Calculated properties

1. AuLaO2 in R-3m: HSE06 lowest optical phonon at the zone centre (negative if imaginary) 84.55 cm⁻¹
2. YAlO2S in P4mm, cell parameters taken from BiAlO2S: HSE06+BSE refractive index at 589 nm with excitons 2.187
3. PdSi2 in Fm-3m, cell parameters taken from NiSi2: LDA lowest optical phonon at the zone centre (negative if imaginary) 369.5 cm⁻¹
4. Pd5Pt in Cmmm: HSE06 volume 14.9 Å³ per atom
5. VSe (vanadium monoselenide) in P6_3/mmc, -2% strain applied along the [0001] axis: HSE06 (remark: not the ground state) magnetic moment 1.50 μB per atom
6. TaZrB4 in P6/mmm: r²SCAN elastic constant C33 460.9 GPa, elastic constant C44 251.0 GPa, Poisson's ratio (Hill average) 0.176, longitudinal speed of sound in a polycrystal 8.036 km/s, transverse speed of sound in a polycrystal 5.036 km/s, elastic Debye temperature 775.2 K
7. Pt6CuSb in Fm-3m: HSE06 volume 15.4 Å³ per atom
8. ZrSn2S3Se3 in P3m1, +0.75% strain applied along the [11-20] axis: r²SCAN+D3(BJ) (remark: without LO-TO splitting) highest zone-center phonon 331 cm⁻¹
9. BaSrS2O8 in P-3m1: MACE-MPA-0 (machine-learned potential) volume 17.7 Å³ per atom
10. SnZnTe2 in R3m: EV93 computed band gap 0.35 eV
11. zinc blende ZnS, (110)-plane biaxial strain: +1.6%, cell clamped out of plane: QSGW computed band gap 3.96 eV; vs observed: unstrained ZnS (zinc blende, F-43m): band gap 3.7 eV
12. BaAu2Sn2 in P2_1/m: HSE06 volume 26.3 Å³ per atom; vs observed: BaAu2Sn2 (P4/nmm): volume 25.76 Å³/atom (273 K, diffraction)
13. MgPt2Si in I4/mmm: TPSS density of states within about 0.2 eV of the Fermi level 0.714 states/eV per atom, mean Fermi velocity 4.118 10⁵ m/s
14. L10 CoPd: r²SCAN magnetic moment 1.19 μB per atom; vs observed: CoPd (alloy, Fm-3m): saturation moment per atom 1.165 μB (magnetic induction)
15. Cs2KRbO4Cl2 in Cm: r²SCAN formation energy -1.34 eV per atom
16. Ca2AgGa in Fm-3m: OFR2 volume 23.8 Å³ per atom